r2SCAN+rVV10 predicts that Ba2VO3H (space group Immm) (at 3 GPa) has a magnetic moment per atom of 0.00 μ_B/atom.

GGA-PBEsol predicts that CeCoSi (space group P4/nmm) (+1.5% uniaxial strain along [001]) has a magnetic moment per atom of 0.39 μ_B/atom.

PBEsol+SOC predicts that NiW (space group Pm-3m) (on the lattice of NiMn) has a magnetic moment per atom of 0.00 μ_B/atom.

HSE gives Co3Ni2Si5 (space group P4/mmm) a magnetic moment per atom of 0.28 μ_B/atom.

LDA gives MnPt2Sb (space group I4/mmm) a magnetic moment per atom of 0.94 μ_B/atom.

HSE predicts that La2CuN3 (space group Immm) (-1.2% biaxial strain in the (100) plane) has a magnetic moment per atom of 0.03 μ_B/atom.

HSE predicts that Ir2Ni (space group Cmmm) has a magnetic moment per atom of 0.66 μ_B/atom.

HSE gives Ba5V5O14 (space group P-3m1) (at 4 GPa) (remark: doubtful) a magnetic moment per atom of 0.21 μ_B/atom.

r²SCAN gives Co4Pd3Ni (space group Immm) a magnetic moment per atom of 1.17 μ_B/atom.

HSE gives Pb2MnWO6 (space group Fm-3m) a magnetic moment per atom of 0.50 μ_B/atom.

rVV10 gives TaNbVWTe8 (space group Cm) (+4.5% biaxial strain in the (100) plane, other dimensions held) a magnetic moment per atom of 0.15 μ_B/atom.

GGA-PBEsol predicts that CrTiBr5 (space group Immm) has a magnetic moment per atom of 0.71 μ_B/atom.

r²SCAN predicts that RaCr2Bi2 (space group I4/mmm) (at 1.5 GPa) has a magnetic moment per atom of 0.00 μ_B/atom.

AM05 predicts that Co3CuInSb (space group P3m1) has a magnetic moment per atom of 0.14 μ_B/atom.

LDA predicts that HfVS2Se2 (space group P-3m1) has a magnetic moment per atom of 0.08 μ_B/atom.

MS-B86bl gives Co2AgCu2In (space group P3m1) a magnetic moment per atom of 0.51 μ_B/atom.

GGA-PBEsol predicts that FePd5Sb (space group P4/mmm) (-2.25% uniaxial strain along [110]) has a magnetic moment per atom of 0.00 μ_B/atom.

HSE predicts that EuMg5 (space group F-43m) has a magnetic moment per atom of 1.19 μ_B/atom.

LDA predicts that Ta2Cr2AlC3 (space group P63/mmc) has a magnetic moment per atom of 0.07 μ_B/atom.

r²SCAN gives NbTaCr2C4 (space group R-3m) a magnetic moment per atom of 0.58 μ_B/atom.

PBEsol+U predicts that GdCo2Ge2 (space group I4/mmm) (+1.5% shear strain between [001] and [100]) has a magnetic moment per atom of 0.00 μ_B/atom.

HSE predicts that Cs2RbCrF6 (space group Fm-3m) has a magnetic moment per atom of 0.30 μ_B/atom.

PBEsol+SOC predicts that Mn2SeTe (space group Cm) has a magnetic moment per atom of 0.00 μ_B/atom.

WC gives Fe5Al3 (space group Cmmm) (-1.5% uniaxial strain along [001]) a magnetic moment per atom of 0.40 μ_B/atom.

r²SCAN predicts that MnCoNi2 (space group C2/m) has a magnetic moment per atom of 1.61 μ_B/atom.

GGA-PBEsol gives PdFeCl4 (space group I-4) (spins up-up-down-down) a magnetic moment per atom of 0.00 μ_B/atom.

GAM gives Ni7Sn (space group P-6m2) a magnetic moment per atom of 0.39 μ_B/atom.

LDA predicts that LaCoSi (space group P4/nmm) has a magnetic moment per atom of 0.10 μ_B/atom.

r²SCAN predicts that TbYIn2Al4 (space group P4/mmm) has a magnetic moment per atom of 0.74 μ_B/atom.

LDA (VWN) gives LiCrS2 (space group C2/m) a magnetic moment per atom of 0.00 μ_B/atom.

GGA-PBEsol predicts that NaCrSe2 (space group P-3m1) has a magnetic moment per atom of 0.75 μ_B/atom. When NaCrSe2 (R-3m) is measured, the saturation moment per atom is 0.75 μB (single crystal, in a saturating field, 2 K, SQUID magnetometry).

GGA-PBEsol gives Fe5Ga7 (space group I4mm) a magnetic moment per atom of 0.70 μ_B/atom.